Computed values

half-Heusler VRuSb (F-43m) by DFT-r2SCAN → volume per atom 18 Å3/atom
Ba2PbHfO6 (R-3) by DFT-HSE06 → volume per atom 15 Å3/atom
GaOF (Pnma) by r2SCAN+D4 → volume per atom 11 Å3/atom
Li3TlHgTe3 (Pmm2) by r2SCAN+rVV10 → volume per atom 27 Å3/atom
thenardite-type Cd2SiO4 by DFT-HSE06 → volume per atom 13 Å3/atom
Ba2BiPaO6 (R-3) by DFT-r2SCAN → volume per atom 17 Å3/atom
t-BaSnF4 by DFT-HSE06 → volume per atom 18 Å3/atom
FeP3 (Im-3) by DFT-r2SCAN → volume per atom 15 Å3/atom
BaY3Zn4Se2 (R-3m) by DFT-r2SCAN → volume per atom 24 Å3/atom
TbHgPb (P63mc) by DFT-r2SCAN → volume per atom 26 Å3/atom
NaNO3 (R32) by DFT-r2SCAN → volume per atom 13 Å3/atom [experiment: NaNO3 (R-3c): volume = 12.69 Å³/atom (diffraction)]
Li15Cu8Sn6 (P-3) by DFT-r2SCAN → volume per atom 16 Å3/atom
Ra2IrH4 (I4/mmm) by DFT-PBEsol → volume per atom 19 Å3/atom
KTa3S6 (P-62m) by vdW-DF-cx → volume per atom 23 Å3/atom
AcPd3 (R-3m) by DFT-r2SCAN → volume per atom 20 Å3/atom
alpha-CrO(OH) (R3m) by HSE06+D3 → volume per atom 8 Å3/atom [experiment: volume = 8.67 Å³/atom (diffraction)]
Sc6Rh30Ge19 (P-3) by DFT-r2SCAN → volume per atom 15 Å3/atom
RbNaZnTe2 (Cccm) by r2SCAN+rVV10 → volume per atom 33 Å3/atom
TaNCl (P2_1/m) by r2SCAN+rVV10 → volume per atom 17 Å3/atom
anatase-type ZrO2 by DFT-r2SCAN → volume per atom 14 Å3/atom [experiment: ZrO2 (P21/c): volume = 11.88 Å³/atom (diffraction)]
ZrSe2Cl2 (C2/m) by r2SCAN+rVV10 → volume per atom 25 Å3/atom
ScTeCl (Cmcm) by vdW-DF3-opt2 → volume per atom 27 Å3/atom
RbNi2P2 (I4/mmm) by DFT-r2SCAN → volume per atom 20 Å3/atom
Zr8Ti2Sb7 (Pnnm) by DFT-r2SCAN → volume per atom 22 Å3/atom
TiVC2 (R-3m) by DFT-r2SCAN → volume per atom 9 Å3/atom
KAu2Bi (P4/nmm) by r2SCAN+rVV10 → volume per atom 28 Å3/atom
LiSc2Be8P8 (C2/m) by DFT-r2SCAN → volume per atom 15 Å3/atom
LaPtSn3 (I4mm) by DFT-r2SCAN → volume per atom 26 Å3/atom
IrSi3As3 (Cm) by r2SCAN+rVV10 → volume per atom 18 Å3/atom
Pd2Bi2Sb (R3m) by DFT-r2SCAN → volume per atom 25 Å3/atom
BaSnS3 (Pnma) by DFT-r2SCAN → volume per atom 25 Å3/atom
Pb3GeBr8 (R-3m) by vdW-DF3-opt2 → volume per atom 33 Å3/atom